DFT results

| Crystal | Symmetry | Case | Method | Remark | Result | measured |
|---|---|---|---|---|---|---|
| orthorhombic MoNb2O8 | Cmm2 | under 5 GPa | MS-PBEl | - | average volume per atom 13.8 A^3/atom | - |
| tetragonal ordered AgCl0.5I0.25Br0.25 | I-4 | - | HSE06 | - | unit-cell parameter a 6.229 Å; unit-cell parameter c 12.59 Å; ρ 4.824 g/cm^3; ⟨d_NN⟩ 2.672 Å | - |
| tetragonal In3AuP2Te2 | P-4m2 | - | PBEsol | - | elastic constant C44 27.37 GPa; Poisson's ratio (Voigt–Reuss–Hill average) 0.342; longitudinal wave speed c_L in a polycrystal 3.698 km/s; v_t (polycrystal) 1.811 km/s; elastic Debye temperature θ_D 197.4 K | - |
| triclinic CdS2O7 | P-1 | - | HSE06 | - | computed smallest valence-to-conduction band gap at the same k-point 6.376 eV | - |
| orthorhombic Co2RhIrTa4 | Amm2 | - | HISS | - | computed band-gap energy 0.00 eV | - |
| cubic ZrO2 | Fm-3m | - | HSE06 | - | average volume per atom 10.9 A^3/atom | volume 11.34 Å³/atom (diffraction) |
| tetragonal CoNb3 | P4/mmm | - | v2-sregTM | - | average DOS within approximately ±0.2 eV of the Fermi level 0.763 states/eV per atom; average v_F 4.575 10⁵ m/s; spin polarisation in the vicinity of the Fermi level 24.80 %; largest local spin magnetic moment μ_spin 1.340 μB | - |
| tetragonal SnPbTe2 | P4/mmm | -1.5% (001) biaxial strain | r2SCAN | doubtful: the gap is so narrow that the bands may be crossed or inverted | computed band-gap energy 0.10 eV | - |
| orthorhombic Y5P4S | Immm | - | r2SCAN | - | elastic Debye temperature θ_D 447.4 K | - |
| orthorhombic MoNbTe4 | Amm2 | - | BEEF-vdW | - | average DOS within approximately ±0.2 eV of the Fermi level 0.672 states/eV per atom | - |
| orthorhombic Mg3OSe2 | Immm | - | HSE06 | - | computed smallest valence-to-conduction band gap at the same k-point 2.214 eV; median photon energy of the optical transitions 7.484 eV | - |
| monoclinic Ni5CrC2N2 | Cm | under 3 GPa | PBEsol | - | average DOS within approximately ±0.2 eV of the Fermi level 0.562 states/eV per atom | - |
| tetragonal ordered Zn0.5Cd0.5Te | P-4m2 | - | r2SCAN-L | - | effective mass of electrons 0.10 m_0 | - |
| trigonal PtHf2S4Te2 | P3m1 | - | r2SCAN | - | computed band-gap energy 0.00 eV | - |
| tetragonal Pb3Ge2Sn | I-4m2 | -2.25% (001) biaxial strain | HSE06 | - | average DOS within approximately ±0.2 eV of the Fermi level 0.200 states/eV per atom | - |
| hexagonal ReWS2Se2 | P-6m2 | - | rev-vdW-DF2 | - | computed band-gap energy 0.00 eV | - |